Simulation summary

With r2SCAN meta-GGA, we obtain for KBPO4F (Cc, #9) a heat of formation of -2.65 eV/atom.
With r2SCAN meta-GGA, we obtain for Mn4Ni2RhPd (I4/mmm) a total magnetic moment per atom of 0.00 Bohr magnetons per atom.
With an optimally tuned hybrid (PBE-based), we obtain for Cu3PS4 (copper(I) tetrathiophosphate) (Pmn21, #31) a tuned amount of Fock exchange in the short range of 24.2 % and a Wannier function spread (tuning orbital) of 3.28 Å².
With r2SCAN+U, we obtain for Cs4Fe5O10 (C2, #5) a total magnetic moment per atom of 0.00 Bohr magnetons per atom.
With r2SCAN meta-GGA, we obtain for CeFe8Rh4 (I4/mmm, #139) a heat of formation of -0.11 eV/atom.
With r2SCAN meta-GGA, we obtain for cubic CsFeO2 a heat of formation of -1.77 eV/atom.
With DFT (PBE), we obtain for DyGa (Cmcm, #63) a D_calc of 8.03 g/cm^3, a signed distance to the hull of all other phases (positive above) of -39 meV atom⁻¹ and a D(EF) of 0.92 per eV per atom.
With r2SCAN meta-GGA, we obtain for Be2(PO4)F (P1, #1) an atomic volume of 9.6 Å^3/atom.
With r2SCAN meta-GGA, we obtain for ZrMnPd2 (Fm-3m) a bulk modulus of 144 GPa.
With r2SCAN+U, we obtain for LiMnGaF6 (P42nm) (remark: the magnetic order is undecided) a maximum magnetic moment on an individual atom of 4.25 μ_B, a magnetisation μ0M of 0.57 T and a FM stabilisation energy against the most favourable competing order of 0.0 meV per magnetic atom.
In experiments on CsAu (CsCl type, Pm-3m), the density is 7.065 g/cm³. Calculations on CsAu (P63/mmc) with DFT (PBE) yield a D_calc of 5.17 g/cm^3, a signed distance to the hull of all other phases (positive above) of 32 meV atom⁻¹, a cohesive energy per atom of 2.17 eV/atom and a D(EF) of 0.28 per eV per atom.
Experimentally, TbBi2O4Br (P4/mmm) has a volume of 17.27 Å³/atom (diffraction). With r2SCAN+rVV10, we obtain for TbBi2O4Br (P4/mmm, #123) an atomic volume of 17.2 Å^3/atom.